Computed values

Formula & Space group & System & Method & Result & measured \\
\hline
ordered LiTa$_{0.5}$Nb$_{0.5}$O$_{3}$ & R3 & +2% isotropic strain within the (0001) plane & SevenNet-l3i5 (machine-learned potential) & strain energy E$_{s}$ 5.416 meV/atom; average in-plane normal stress (+ tensile, − compressive) 3.806 GPa & - \\
ordered Mg$_{0.5}$Zn$_{0.5}$F$_{2}$ & I4$_{1}$/amd & 2.5 GPa & PBE+D3 & CBM effective mass 0.45 m₀ & - \\
ordered In$_{0.5}$Al$_{0.5}$ScO$_{3}$ & R3 & ε$_{biax}$ = +1.5% in the (0001) plane, all other strains zero & DFT (LDA) & CBM effective mass 0.47 m₀ & - \\
Zn$_{3}$P$_{2}$ (zinc phosphide) & Pn$\bar{3}$m & - & PW91 & E$_{form}$ 0.0 eV per atom & Zn3P2 (P42/nmc): formation enthalpy = -159 kJ/mol, or -0.3296 eV/atom (298 K, relative to white phosphorus) \\
SrHfO$_{3}$ (strontium hafnate) & R3m & - & GW (G0W0 from PBE) & calculated VBM–CBM gap 5.5 eV & SrHfO3 (cubic perovskite, Pm-3m): band gap = 6.1 eV \\
In2PI & R3m & - & PET-OMAD-S+D3(BJ) (machine-learned potential) & lowest optical-branch frequency at the BZ center (negative for an imaginary mode) 24.50 1/cm & - \\
ordered W$_{0.25}$Mo$_{0.75}$Te$_{2}$ & Pm & ε$_{biax}$ = +3% in the (001) plane, all other strains zero & rev-vdW-DF2 & D(E) averaged from about 0.4 eV below to about 0.4 eV above E$_{F}$ 0.383 states/eV per atom & - \\
hexagonal ReS8Ti2W & #187 & +0.8% isotropic strain within the (0001) plane & DFT-PBE & total magnetic moment per atom 0.0 μB per atom & - \\
Hg3S2Te & C2 & C2 order with 13% unlike pairs & PBE+D3(BJ) & density 8.313 g cm⁻³; average nearest-neighbour interatomic distance 2.488 Å; unit-cell parameter a 7.455 Å; b-axis length 4.371 Å; lattice constant c 19.46 Å; ∠(a, c) of the conventional cell 90.60 ° & - \\
ordered Si$_{1.5}$Ge$_{1.5}$N$_{4}$ & Pm & - & HSE06@PBE & calculated smallest direct gap 4.664 eV & - \\
famatinite Cu$_{3}$S$_{4}$Sb & I$\bar{4}$2m & +3% isotropic strain within the (100) plane & TPSS & D(E) averaged from about 0.2 eV below to about 0.2 eV above E$_{F}$ 0.199 states/eV per atom & - \\
YAlO3 & R-3 & at 4.5 GPa & DFT-PBEsol & calculated VBM–CBM gap 4.7 eV & - \\
Cl$_{3}$HgK & Pm$\bar{3}$m & - & DFT-PBEsol & lowest optical-branch frequency at the BZ center (negative for an imaginary mode) -47.33 1/cm & - \\
spinel CdCr2S4 & Fd-3m & spins ferromagnetic & DFT (LDA) & unit-cell parameter a 10.05 Å; density 4.505 g cm⁻³; average nearest-neighbour interatomic distance 2.377 Å & CdCr2S4 (spinel, Fd-3m): density = 4.23 g/cm³ (experimental density); CdCr2S4 (Fd-3m): a = 10.217 Å (diffraction) \\
NaLi2Sb & Fm-3m & - & GW (G0W0 from LDA) & calculated smallest direct gap 2.464 eV & - \\
BrCsGeI$_{2}$ & Cm & - & DFT-PBE & polycrystalline shear wave velocity 0.992 km s⁻¹; elastic Debye temperature θ$_{D}$ 92.30 K & - \\
Ga3AlN4 & Amm2 & - & DFT-PBEsol & cell volume per atom 11 Å³/atom & - \\
rutile-type nickel(II) fluoride & - & uniaxially strained by -0.8% along [110] & PET-OMat-S (machine-learned potential) & cell volume per atom 11 Å³/atom & unstrained NiF2 (P42/mnm): volume = 11.12 Å³/atom (diffraction) \\
Ir2PtNiSi4 & Pm & - & PET-OMat-S (machine-learned potential) & lowest optical-branch frequency at the BZ center (negative for an imaginary mode) 82.34 1/cm & - \\
Ge$_{2}$PbSi & P$\bar{4}$m2 & P222 site ordering & DFT-PBE & total-energy difference E − E(ordered P$\bar{4}$m2) -0.009 meV/atom & - \\
F$_{3}$NaOV & C2/m & - & PBE+U & cell volume per atom 14 Å³/atom & - \\
O$_{6}$Sb$_{2}$W & Aea2 & - & DFT (LDA) & cell volume per atom 13 Å³/atom & O6Sb2W (P-1): volume = 14.04 Å³/atom (295 K, diffraction) \\
ordered Pt$_{3}$Li$_{3}$ZnSn$_{0.5}$Ge$_{0.5}$ & Fmm2 & - & LDA (VWN) & calculated VBM–CBM gap 0.0 eV & - \\
SnSi2Ge3 & P3m1 & -1% uniaxial strain along [1-100] & MACE-MPA-0 (machine-learned potential) & cell volume per atom 24 Å³/atom & - \\